Q: What does SevenNet-l3i5 (machine-learned potential) give for a (112̄0)-oriented surface of ordered PdSe₀.₅Te₀.₅ (space group P6̄m2, hexagonal) (4.1-Å-thick slab)?
A: The surface formation energy is 0.12 J/m2.

Q: What does LDA give for Hg₂AsI (space group R3m, rhombohedral)?
A: The a-axis lattice constant is 4.454 Å, the unit cell dimension c is 22.39 Å, the D_calc is 7.812 g/cm^3, the average nearest-neighbour interatomic distance is 2.650 Å and the shortest interatomic distance d_min is 2.515 Å.

Q: What does r2SCAN+D3(BJ) give for a 2D sheet of rhombohedral MoS₂ (N = 3 layers)?
A: The CBM effective mass is 0.44 m_0.

Q: What does GGA-PBEsol give for a (112̄0)-oriented surface of ZrVC₂ (space group R3̄m, rhombohedral) (7.8-Å-thick slab)?
A: The surface formation energy is 3.03 J/m2.

Q: What does GGA-PBE give for a (110)-oriented surface of Na₂S (space group Fm3̄m, cubic) (11.3-Å-thick slab)?
A: The electron affinity is 2.26 eV.

Task: estimate the LDA result for a neutral Ga-site vacancy (VGa) in ordered Al₀.₅Ga₀.₅N (space group R3̄m, rhombohedral) (supercell of 28 atoms) (remark: doubtful: the moment doesn't fit the electron count, so bands are partly filled on this k-mesh).
Answer: net magnetic moment of the simulation cell (spin only) 0.611 μ_B and maximum atom-resolved spin moment 0.054 μ_B

Q: What does GGA-PBE give for Ni substituting for Al (next to 8 Al and 4 Ti) in TiGaAl (space group I-4m2) (1 in 8)?
A: The ΔE_sub is -0.25 eV.

Q: What does GGA-PBEsol give for LaSn₄ (space group Cmcm, orthorhombic)?
A: The formation enthalpy is -0.51 eV/atom.

Task: estimate the PET-OMat-S (machine-learned potential) result for a (112̄0)-oriented surface of InGaNAs (space group R3m, rhombohedral) (5.7-Å-thick slab).
Answer: surface formation energy 0.66 J/m2

Task: estimate the GGA-PBE result for Cs₂PbCdCl₆ (space group P4/mmm, tetragonal).
Answer: a-axis lattice constant 7.770 Å and unit cell dimension c 5.605 Å

In the lab, Au3In (Pmmn) shows a volume of 17.98 Å³/atom (diffraction).
Task: estimate the GGA-PBEsol result for Au₃In (space group I4/mmm, tetragonal).
Answer: volume per atom 17.9 A^3/atom

Task: estimate the PW91 result for a (001)-oriented surface of CrB-type ZrNi (6.1-Å-thick slab).
Answer: work function φ 3.33 eV

Q: What does r²SCAN give for ZnCd5W2N8 (space group P1)?
A: The volume per atom is 14.9 A^3/atom.

Task: estimate the vdW-DF-cx result for NaLiTaNbO6 (space group R3) (remark: doubtful: it includes the strain energy of another functional's geometry).
Answer: excess enthalpy over a mechanical mixture of R3 Li₂TaNbO₆ and R3 Na₂TaNbO₆ 19.48 meV per atom

Q: What does GGA-PBE give for MnFeNi₄Pt₂ (space group P4̄m2, tetragonal)?
A: The total magnetic moment per atom is 1.24 Bohr magnetons per atom.

Task: estimate the GGA-PBEsol result for a neutral H vacancy in ZrTiH2 (space group Pmmm) (32-atom cell).
Answer: DOS within ~0.4 eV of EF 0.644 states/eV per atom

Q: What does PET-OMAD-S (machine-learned potential) give for MgAg₂ (space group Immm, orthorhombic) (remark: without LO-TO splitting)?
A: The highest Γ-point phonon frequency is 231 cm-1.

Q: What does GGA-PBEsol give for NbW2MoSi8 (space group Cmmm)?
A: The DOS within ~0.4 eV of EF is 0.235 states/eV per atom, the Hill shear modulus is 167.3 GPa, the VRH Young's modulus is 399.1 GPa, the ν_VRH is 0.193, the vL (polycrystal) is 7.436 km s⁻¹ and the isotropic aggregate VS is 4.588 km s⁻¹.

Task: estimate the PW91 result for a (001)-oriented surface of anatase-type ZrO₂ (space group I4₁/amd, tetragonal) (8.1-Å-thick slab).
Answer: ionization potential 6.00 eV

Task: estimate the GGA-PBEsol result for a neutral In-site vacancy (VIn) in ordered Mn₃In₀.₅Ga₀.₅C (space group Fm3̄m, cubic) (supercell of 40 atoms).
Answer: average outward relaxation of the first-neighbor shell around the defect -0.013 Å and maximum host-atom displacement 0.031 Å

Task: estimate the AM05 result for SnGeSi4N8 (space group Pm).
Answer: computed max. energy gap near EF 2.968 eV and computed energy of the lowest unoccupied state relative to the highest occupied state 2.968 eV

Q: What does optB88-vdW give for B2 CoAl (space group Pm3̄m, cubic)?
A: The DOS within ~0.4 eV of EF is 0.495 states/eV per atom.

In experiments on Na3Sb (P63/mmc), the ionisation energy is 3.1 eV (film, photoelectric threshold energy, photoemission threshold).
Task: estimate the r²SCAN result for a (0001)-oriented surface of hexagonal Na₃Sb (18.9-Å-thick slab).
Answer: ionization potential 2.90 eV

Task: estimate the rSCAN result for Bi₂SnGeO₇ (space group Imma, orthorhombic) (remark: doubtful: it includes the strain energy of another functional's geometry).
Answer: formation enthalpy -1.65 eV/atom

Q: What does GGA-PBE give for neutral Cu on the Ca site (CuCa) in Hg-1223 (HgBa₂Ca₂Cu₃O₈) (supercell size: 32 atoms, reference: pure elements) (remark: doubtful)?
A: The ΔEf is 6.65 eV.

Q: What does GGA-PBE give for the (110) surface of Li2ClF (space group P4/mmm) (11.9 Å film) (remark: doubtful: the cells may differ in a second way, such as a distortion that only some of them made, so their differences needn't come from the stated change)?
A: The average nearest-neighbour interatomic distance is 2.157 Å, the film thickness (nucleus to nucleus) is 10.25 Å and the shortest interatomic distance d_min is 1.873 Å.

Q: What does optB88-vdW give for Sn2PtS3Se3 (space group Cm)?
A: The direction-averaged hole mass mh (harmonic mean) is 0.378 m_0.

Task: estimate the MACE-MPA-0 (machine-learned potential) result for a neutral S self-interstitial (Sᵢ) in KLuS₂ (space group R3̄m, rhombohedral) (supercell size: 28 atoms, reference: pure elements).
Answer: ΔEf 1.48 eV

Q: What does LDA give for a sheet of MgZnI4 (space group P2/m) (1 layer)?
A: The computed lowest direct bandgap is 2.216 eV.

Q: What does GGA-PBE give for a sheet of Sn4SeS7 (remark: doubtful)?
A: The electron affinity is 5.04 eV.

Task: estimate the GGA-PBEsol result for Ga substituting for Ge (GaGe) in HfGeO₄ (space group Cmmm, orthorhombic) (ε_biaxial = -0.8%, strain plane (010) in the ordered-cell basis, doping level 1/4).
Answer: ΔE_sub 1.25 eV

Task: estimate the GGA-PBE result for F substituting for O (FO) (site 1 of 2) in BaZrO₃ (space group I4/mcm, tetragonal) (1 of 18 replaced).
Answer: a-axis lattice constant 6.003 Å, unit cell dimension c 8.447 Å, doped-site bond distance d_avg, averaged over the 2 nearest neighbours 2.239 Å and relative change in mean atomic volume 0.609 %